Simulation summary

According to DFT-r2SCAN, Bi3O4I (P4/mmm) has a volume per atom of 19.3 Å³ per atom.

At the PET-OMat-S (machine-learned potential) level, Sr2YS3 (P-3m1) shows an enthalpy of formation of -2.08 eV/atom.

According to DFT-PBEsol, AcZn2VN4 (I-42m) (uniaxial strain ∥ [001]: +1%) has an E(ε) − E(0) of 0.319 meV per atom and a uniaxial tensile stress (negative in compression) of 0.774 GPa.

At the DFT-r2SCAN level, CaPdZn6 (P4/mmm) shows an electronic density of states near the Fermi level (within about 0.2 eV) of 0.430 states/eV per atom.

According to DFT-r2SCAN, Cu6SeS3 (R3) has a D_calc of 5.957 g/cm³, a mean nearest-neighbour distance of 2.330 Å, a lattice constant a of 6.014 Å, a unit cell dimension c of 14.86 Å, a mean separation ⟨d⟩ between sulfur and its 6 closest neighbors of 2.367 Å and a mean separation ⟨d⟩ between selenium and its 6 closest neighbors of 2.474 Å.

At the DFT-HSE06 level, SrC6 (R-3m) shows an elastic stiffness constant C33 of 94.69 GPa, an elastic stiffness constant C44 of 18.46 GPa and a polycrystalline Poisson's ratio ν (Hill average) of 0.227.

When SiC (R3m) is measured, the volume is 10.33 Å³/atom (diffraction). At the MACE-MPA-0 (machine-learned potential) level, carborundum (SiC) (I212121) (remark: doubtful: it relaxed to a cell whose proportions differ from the given one's by over 8%) shows a volume per atom of 11.1 Å³ per atom.

At the DFT (LDA) level, Zr3AgZn2 (P4/mmm) shows an electronic density of states near the Fermi level (within about 0.2 eV) of 0.682 states/eV per atom.

Experiment gives AgAlO2 (P63/mmc) a volume of 11.09 Å³/atom (diffraction). According to DFT-PBEsol, silver aluminium oxide (AgAlO2) (I-42d) has a volume per atom of 12.5 Å³ per atom.

At the DFT-PBEsol level, Ba3PbTa2O9 (P-3m1) shows a calculated E_gap of 2.62 eV.

According to DFT (LDA), In5P4Sb (I-4) (remark: doubtful: it includes the strain energy of another functional's geometry) has an enthalpy of formation of -0.17 eV/atom.

According to HSEsol, HfTiSe4 (P2/m) has a calculated direct gap Eg,dir of 0.558 eV.